Simulation summary

Q: What does r2SCAN+rVV10 give for IrTaO5 (Cmmm)?
A: The calculated energy band gap is 0.00 eV.

Q: What does DFT-r2SCAN give for Cu3VO6 (C2/c)?
A: The calculated energy band gap is 0.32 eV.

Q: What does DFT-HSE06 give for Cs$_2$F$_{26}$HK$_7$Ti$_4$ (Cm)?
A: The calculated energy band gap is 4.91 eV.

Task: estimate the DFT-HSE06 result for Al$_3$Cu$_2$GaP$_2$Se$_4$ (C2).
Answer: calculated energy band gap 1.88 eV

Q: What does DFT-r2SCAN give for Li2CoFeAlS5 (P1)?
A: The calculated energy band gap is 0.81 eV.

Task: estimate the DFT-r2SCAN result for CaGe$_2$Mg (P2$_1$/m).
Answer: calculated energy band gap 0.00 eV

Task: estimate the DFT-HSE06 result for double perovskite LiNd$_2$O$_6$Os (remark: 4f levels left out).
Answer: calculated energy band gap 2.42 eV

Q: What does r2SCAN+rVV10 give for S$_3$SbSc (R3c)?
A: The calculated energy band gap is 1.68 eV.

Task: estimate the DFT-r2SCAN result for Sr3WCr2MnCu2 (P3m1).
Answer: calculated energy band gap 0.00 eV

Q: What does r2SCAN+U give for NiO$_4$Sr$_3$ (Pmmm)?
A: The calculated energy band gap is 0.88 eV.

Q: What does DFT-HSE06 give for ZnNi4O8 (R-3m)?
A: The calculated energy band gap is 1.57 eV.

Q: What does DFT-HSE06 give for Y2Mn2O5 (Pnnm)?
A: The calculated energy band gap is 2.76 eV.

Q: What does DFT-r2SCAN give for Ti3MoN5 (P-1)?
A: The calculated energy band gap is 0.00 eV.

Task: estimate the DFT-r2SCAN result for CrNi2Ir (P42/mmc).
Answer: calculated energy band gap 0.00 eV

Task: estimate the r2SCAN+rVV10 result for Ta2Pt3Te5 (Pnma) (no spin).
Answer: calculated energy band gap 0.00 eV

Task: estimate the DFT-r2SCAN result for S$_2$SrZn (Cmc2$_1$).
Answer: calculated energy band gap 1.80 eV

Q: What does DFT-r2SCAN give for Fe$_5$GeSi$_4$ (R$\bar{3}$m)?
A: The calculated energy band gap is 0.00 eV.

Task: estimate the GW (G0W0 from HSE06) result for Cd$_5$F$_5$H$_6$O$_7$Tl (Pm) (start: HSE06).
Answer: calculated energy band gap 3.64 eV

Q: What does DFT-HSE06 give for SbI2Cl (Pnma)?
A: The calculated energy band gap is 3.22 eV.

Task: estimate the DFT-r2SCAN result for YRhCdSi (Cmcm) (no spin).
Answer: calculated energy band gap 0.00 eV

Task: estimate the HSE06+D3 result for Ge$_3$In$_2$Sb$_2$ (Pm).
Answer: calculated energy band gap 0.10 eV

Q: What does HSE06+D3 give for HgWI6 (P-1)?
A: The calculated energy band gap is 1.47 eV.

Task: estimate the DFT-HSE06 result for Mg$_6$Mo$_2$O$_9$ (P$\bar{3}$1m).
Answer: calculated energy band gap 3.64 eV

Task: estimate the DFT-HSE06 result for F$_{15}$NO$_{22}$S$_5$Zr$_6$ (P1).
Answer: calculated energy band gap 4.03 eV

Task: estimate the DFT-r2SCAN result for Mg$_3$N$_9$NiTi$_5$ (C2/m).
Answer: calculated energy band gap 0.00 eV

Task: estimate the DFT-HSE06 result for V3(PO4)2 (Cmce).
Answer: calculated energy band gap 3.59 eV

Task: estimate the r2SCANh result for CuRh2O4 (I41/amd).
Answer: calculated energy band gap 0.93 eV

Task: estimate the r2SCAN+U result for AlF$_3$Mn$_2$O$_2$ (P2$_1$).
Answer: calculated energy band gap 3.09 eV

Q: What does DFT-r2SCAN give for Ba$_2$N$_8$Si$_5$ (Pmn2$_1$)?
A: The calculated energy band gap is 3.34 eV.
In experiments on Ba2N8Si5 (Pmn21), the optical gap is 4.43 eV (at an unstated temperature, by diffuse reflection, on a powder).

Task: estimate the DD-RSH-CAM with spin-orbit coupling result for NbO2F (P42/m).
Answer: calculated energy band gap 6.48 eV
Experimentally, NbO2F (ReO3 type, Pm-3m) has an optical gap of 3.1 eV (diffuse reflectance).

Q: What does DFT-r2SCAN give for Co4ZnGa3 (Im-3m)?
A: The calculated energy band gap is 0.00 eV.

Task: estimate the DFT-HSE06 result for Zr2SbO6 (Cc).
Answer: calculated energy band gap 3.13 eV